Task: estimate the DFT (PBEsol) result for YTi2N3 [I4/mmm] (at 4.5 GPa).
Answer: average DOS within approximately ±0.2 eV of the Fermi level 0.389 states/eV per atom

Q: What does PBEsol+DMFT give for cubic Mo-Mn-Al compound MoMn$_{2}$Al [No. 225] (-4.5% biaxial strain in the (001) plane)?
A: The maximum long-time d-shell magnetic moment in the paramagnetic phase is 1.461 Bohr magnetons, the largest equal-time local magnetic moment of any d shell is 2.458 Bohr magnetons and the mass enhancement m*/m is 2.817.

Q: What does DFT (PBEsol) give for NiAs-type MgTe (+1.5% biaxial strain in the (0001) plane)?
A: The atomic volume is 26 Å³ per atom.
In experiments on unstrained MgTe (P63mc), the volume is 32.42 Å³/atom (diffraction).

Q: What does DFT (PBEsol) give for tetragonal zinc phosphide ZnP$_{2}$ [No. 98] (remark: without LO-TO splitting)?
A: The maximum zone-center phonon frequency (no LO-TO splitting) is 466 cm^-1.

Task: estimate the HSE06 hybrid DFT result for monoclinic Sr$_{3}$Ba$_{3}$As$_{2}$PBr$_{3}$ [No. 8] (+2.4% biaxial strain in the (010) plane).
Answer: calculated bandgap 2.0 eV

Q: What does r2SCAN meta-GGA give for monoclinic MoInO$_{4}$F [No. 12] (+1.5% uniaxial strain along [001])?
A: The calculated bandgap is 4.4 eV.

Q: What does DFT (PBEsol) give for tetragonal Ba-Mg-Al compound BaMgAl [No. 139] (-1% uniaxial strain along [110])?
A: The softest optical mode frequency at q = 0 (negative if unstable) is 67.66 cm^-1.

Task: estimate the r2SCAN meta-GGA result for tetragonal strontium tin telluride Sr$_{4}$SnTe$_{5}$ [No. 139] (+1.5% uniaxial strain along [001], other dimensions held) (remark: doubtful).
Answer: ε$_{∞}$ (isotropic average) 9.012 and n$_{∞}$ (orientational average) 3.002